Simulation summary

[vdW-DF-cx] PtTe (R-3m, rhombohedral): average volume per atom = 23.0 Å³ per atom [experiment: volume = 22.65 Å³/atom (diffraction)]